{"compound": "VTaC₂", "space_group": "R3̄m, no. 166", "method": "TPSS", "volume [Å³/atom]": 10.1}
{"compound": "Ag6MnO5", "space_group": "Cmcm", "method": "r2SCAN", "magnetic moment [Bohr magnetons per atom]": 0.00}
{"compound": "GeSiN2O", "space_group": "Cc", "method": "MACE-MPA-0 (machine-learned potential)", "volume [Å³/atom]": 13.2}
{"compound": "Ga5ScN6", "space_group": "Cm", "method": "PET-OMat-S (machine-learned potential)", "Voigt–Reuss–Hill shear modulus [GPa]": 86.66, "Young's modulus (Voigt–Reuss–Hill average) [GPa]": 219.9, "Poisson's ratio (Voigt–Reuss–Hill average)": 0.269, "longitudinal acoustic velocity (polycrystalline average) [km s⁻¹]": 7.123, "polycrystalline transverse sound velocity [km s⁻¹]": 4.005, "θD^el [K]": 575.8}
{"compound": "NbW₃S₇Se", "space_group": "P3m1, no. 156", "method": "GFN1-xTB (tight binding)", "bulk modulus K [GPa]": 59}
{"compound": "ordered Si₀.₃₇₅Ge₀.₆₂₅", "space_group": "P4̄3m, no. 215", "system": "-1% (001) biaxial strain", "method": "CHGNet 0.3.0 (machine-learned potential)", "strain energy per atom [meV per atom]": 0.151, "direction-averaged in-plane stress σip (positive for tension) [GPa]": -0.185}
{"compound": "GaAl₄As₃Sb₂", "space_group": "R3m, no. 160", "method": "PET-OMat-S (machine-learned potential)", "volume [Å³/atom]": 26.2}
{"compound": "MnFeNi", "space_group": "P3m1, no. 156", "method": "PBE", "density of states within about 0.2 eV of the Fermi energy [states/eV per atom]": 1.256, "Fermi velocity averaged over the Fermi surface [10⁵ m/s]": 2.832}
{"compound": "KLaZr₂O₆", "space_group": "Amm2, no. 38", "method": "SevenNet-0+D3(BJ) (machine-learned potential)", "volume [Å³/atom]": 14.5}
{"compound": "CsInHf₂O₆", "space_group": "P4/mmm, no. 123", "method": "HSE06@PBE", "theoretical E_gap [eV]": 1.28}
{"compound": "ferroelectric LiTaO3", "space_group": "R3c", "system": "+1% uniaxial strain along [11-20]", "method": "PBEsol", "remark": "doubtful", "reciprocal of the direction-averaged inverse hole effective mass [m_e]": 2.232}
{"compound": "TiZr₂O₆", "space_group": "Immm, no. 71", "system": "under an applied pressure of 1.5 GPa", "method": "PBEsol", "theoretical smallest valence-to-conduction band gap at the same k-point [eV]": 1.776}
{"compound": "half-Heusler ZrNiSn", "method": "PBEsol", "cell length a [Å]": 6.070, "ρ [g/cm^3]": 7.978, "average distance from each atom to its closest neighbor [Å]": 2.628, "shortest center-to-vertex distance in the Sn coordination polyhedron [Å]": 2.628, "longest center-to-vertex distance in the Sn coordination polyhedron [Å]": 2.628, "experiment": "a = 6.11 Å (half-Heusler, MgAgAs type), density = 7.81 g/cm³ (MgAgAs type, X-ray density, X-ray powder diffraction)"}
{"compound": "rock-salt ZnO", "space_group": "Fm-3m", "system": "+1.5% biaxial strain in the (001) plane", "method": "HSE06@PBE", "theoretical E_gap [eV]": 2.31, "experiment": "unstrained ZnO (phase not stated): band gap = 3.37 eV (direct, bulk, approximate)"}
{"compound": "ordered In₀.₅Ga₀.₅S", "system": "2D slab, biaxially strained in plane by +0.5%", "method": "PBEsol", "theoretical smallest valence-to-conduction band gap at the same k-point [eV]": 2.059}
{"compound": "MnFe", "space_group": "P4/nmm, no. 129", "system": "(001)-plane biaxial strain: +1.5%, cell clamped out of plane", "method": "PBEsol", "density of states within about 0.2 eV of the Fermi energy [states/eV per atom]": 1.348, "Fermi velocity averaged over the Fermi surface [10⁵ m/s]": 1.875, "spin polarisation of the electronic states near the Fermi level [%]": 50.32, "highest spin moment of any atom [μB]": 2.246, "strain energy per atom [meV per atom]": 7.594, "direction-averaged in-plane stress σip (positive for tension) [GPa]": 7.376}
{"compound": "ZnS", "space_group": "P6422", "method": "PBE", "volume [Å³/atom]": 18.3, "experiment": "ZnS (P63mc): volume = 19.81 Å³/atom (diffraction)"}
{"compound": "ordered Cd₀.₅Hg₀.₅Se", "space_group": "P3m1, no. 156", "method": "LDA", "remark": "without LO-TO splitting", "highest Γ-point phonon frequency [cm⁻¹]": 189}
{"compound": "t-ZrO₂", "system": "+1.2% strain applied along the [110] axis", "method": "PBEsol", "volume [Å³/atom]": 11.2, "experiment": "unstrained ZrO2 (P42/nmc): volume = 11.16 Å³/atom (diffraction)"}
{"compound": "hcp Tm", "method": "PBE", "magnetic moment [Bohr magnetons per atom]": 1.14, "experiment": "saturation moment per atom = 7.14 μB (extrapolated to 0 K)"}
{"compound": "ordered AlP₀.₈₇₅Sb₀.₁₂₅", "space_group": "Cm, no. 8", "method": "PBE+D3(BJ)", "remark": "doubtful: it includes the strain energy of another functional's geometry", "formation energy per atom [eV/atom]": -0.49}
{"compound": "Nb₂WVO₈", "space_group": "Cmm2, no. 35", "system": "(001)-plane biaxial strain: -4.5%, cell clamped out of plane", "method": "PBEsol", "density of states within about 0.4 eV of the Fermi energy [states/eV per atom]": 0.389, "spin polarisation of the electronic states near the Fermi level [%]": 6.68, "highest spin moment of any atom [μB]": 1.007}
{"compound": "Heusler LiAg₂In", "method": "r2SCAN", "density of states within about 0.2 eV of the Fermi energy [states/eV per atom]": 0.265, "Fermi velocity averaged over the Fermi surface [10⁵ m/s]": 13.07, "Voigt–Reuss–Hill shear modulus [GPa]": 19.97, "Young's modulus (Voigt–Reuss–Hill average) [GPa]": 54.72, "C11 [GPa]": 77.95, "C12 [GPa]": 66.36}
{"compound": "In3Ga5TeSe7", "space_group": "Cm", "system": "+2.4% biaxial strain in the (100) plane", "method": "PBE+D3(BJ)", "volume [Å³/atom]": 27.9}